First-principles data

With GGA-PBEsol, we obtain for tetragonal MgLaNO (P4/mmm) a bulk modulus of 126 GPa.

Calculations on orthorhombic V3Cr (Immm) with MACE-MPA-0 (machine-learned potential) yield a lowest zone-center optical phonon frequency (negative if imaginary) of 213.5 1/cm.

Calculations on orthorhombic LiMgInO3 (Imm2) with GGA-PBEsol (remark: without LO-TO splitting) yield a highest optical phonon frequency at Γ of 565 1/cm.

With GGA-PBEsol, we obtain for monoclinic Cd3Hg2Se3Te2 (Cm) a volume of 30.6 Å3/atom.

With GGA-PBEsol, we obtain for rhombohedral Ga2Al2P3As (R3m) a lowest zone-center optical phonon frequency (negative if imaginary) of 61.58 1/cm, an average lattice thermal conductivity at 300 K of 35.67 W/(m·K), a lattice thermal conductivity perpendicular to the c axis at 300 K of 39.96 W/(m·K), a c-axis component of the lattice thermal conductivity tensor at 300 K of 27.09 W/(m·K) and a κl,avg (300 K, no isotope scattering) of 36.43 W/(m·K).

With HSE, we obtain for trigonal Ga3AlN3As (P3m1) an E_f of -0.34 eV per atom.

Calculations on orthorhombic ZrAuCuSn (Pmmm) with r²SCAN yield an electron-phonon mass enhancement parameter λ of 0.475 and a mean free path le of conduction electrons at 300 K of 5.557 nm.

With rev-vdW-DF2, we obtain for monoclinic Zr2TiS3H3I3 (Cm) a volume of 19.0 Å3/atom.

Calculations on tetragonal LaMgPtGe2 (I-4m2) (in the unit cell of SrMgPtGe2) with r2SCAN+SOC yield an electronic density of states near the Fermi level (within about 0.2 eV) of 0.264 states/eV per atom.

Calculations on trigonal MoPt2Se4Te2 (P-3m1) with GGA-PBEsol (remark: doubtful: it includes the strain energy of another functional's geometry) yield an E_f of -0.26 eV per atom.

Calculations on monoclinic Cd2VO4 (C2/m) with HSE yield a calculated energy gap of 2.69 eV.

With AM05, we obtain for rhombohedral MgFeF6 (R-3) (remark: doubtful: the average over energy may be far from the value at the Fermi level itself, and can even change the other way) an electronic density of states near the Fermi level (within about 0.2 eV) of 0.908 states/eV per atom.

Calculations on rhombohedral Mg2CdZn2S5 (R3m) with vdW-DF-cx yield a me* of 0.19 m₀.

With HSE03, we obtain for Pd2Zn3 (P-3m1) a lowest zone-center optical phonon frequency (negative if imaginary) of 96.17 1/cm.

With r²SCAN, we obtain for orthorhombic TiCoZn (Cmcm) a density of 7.202 g/cc, a mean NN distance of 2.477 Å, a unit-cell parameter a of 3.953 Å, a unit-cell edge length b of 8.233 Å, a c-axis lattice parameter of 4.880 Å and an average Ti-site bond length (15 nearest neighbors) of 2.837 Å.

Calculations on rock salt zinc oxide (Fm-3m) (+0.75% axial strain in the [001] direction) with DD-r2SCANH yield a calculated energy gap of 3.15 eV. In the lab, unstrained ZnO (P63mc) shows a band gap of 3.44 eV.

Calculations on tetragonal ordered RhGa0.25Al0.75 (P4/mmm) with MS1 yield an E_f of -1.11 eV per atom.

With r²SCAN, we obtain for tetragonal Lu2PtO2 (I4/mmm) a calculated energy gap of 0.00 eV.

With HSE, we obtain for rhombohedral titanium tin carbide (R3m) an electronic density of states near the Fermi level (within about 0.2 eV) of 0.300 states/eV per atom and a Fermi velocity averaged over the Fermi surface of 6.599 10⁵ m/s.

Calculations on orthorhombic bromosilane (Cmc2_1) (under 4 GPa) with rVV10 yield a lowest zone-center optical phonon frequency (negative if imaginary) of 58.05 1/cm.

With r2SCAN+SOC, we obtain for tetragonal SrPt2ZnCd (I-4m2) an electronic density of states near the Fermi level (within about 0.2 eV) of 0.382 states/eV per atom.

With vdW-DF-cx, we obtain for tetragonal AgCd2AlSe4 (I-42m) a me* of 0.09 m₀.

Calculations on rhombohedral In3Ga3AlP7 (R3m) with GGA-PBEsol (remark: without LO-TO splitting) yield a highest optical phonon frequency at Γ of 446 1/cm.

Calculations on rhombohedral TaHfMoP3 (R3) with r2SCAN+SOC yield a volume of 16.0 Å3/atom.

With GGA-PBEsol, we obtain for tetragonal Ni2PtMn (P4/mmm) a lowest zone-center optical phonon frequency (negative if imaginary) of 161.9 1/cm.

Calculations on tetragonal HfVNi2Ge4 (P4mm) (in the unit cell of HfTiNi2Ge4) with r2SCAN+rVV10 yield a magnetic moment of 0.23 μ_B/atom.

Calculations on CoNiCuSn2 (P3m1) (-2% biaxial strain in the (11-20) plane) with GGA-PBEsol (remark: without LO-TO splitting) yield a highest optical phonon frequency at Γ of 282 1/cm.

With HSE, we obtain for orthorhombic ruthenium diboride (+1% biaxial strain parallel to (100)) a calculated energy gap of 0.00 eV. When unstrained RuB2 (Pmmn) is measured, the band gap is 0 eV (a metal, no gap).

With AM05, we obtain for CrMoNi8 (P4/m) a volume of 10.8 Å3/atom.

With GLLB-SC, we obtain for rhombohedral MgHfSe3 (R-3) a direction-averaged hole mass mh (harmonic mean) of 0.449 m₀.

With MACE-MPA-0 (machine-learned potential), we obtain for tetragonal Na2GaAlO4 (I-4) a volume of 13.2 Å3/atom.

With r²SCAN, we obtain for orthorhombic BaSr2CaTe4 (Cmmm) an E_f of -2.02 eV per atom.